Computed values

## Cu2As2O7 (copper diarsenate) (No. 5), ε_biax = +1% in the (100) plane
PBE results
remark: not the ground state
cell volume per atom: 13.5 Å³ per atom
experimental value: unstrained Cu2As2O7 (C2/c): volume 12.40 Å³/atom (293 K, diffraction)

## W2GeSiO8 (No. 65)
PBEsol results
cell volume per atom: 9.9 Å³ per atom

## V2NbN3 (P-6), +0.75% biaxial strain in the (0001) plane
PBEsol results
cell volume per atom: 10.0 Å³ per atom

## TiTaC2 (No. 12)
r²SCAN results
cell volume per atom: 10.7 Å³ per atom

## Sn2Mo2S7Se (No. 156), +0.5% uniaxial deformation along [11-20]
PBE+D3(BJ) results
cell volume per atom: 19.8 Å³ per atom

## Pb2TiVO6 (No. 123)
PBE results
cell volume per atom: 12.2 Å³ per atom

## RuNiAl2 (No. 4)
PBE results
cell volume per atom: 13.4 Å³ per atom

## GeSi3O8 (No. 156)
PBE results
cell volume per atom: 18.2 Å³ per atom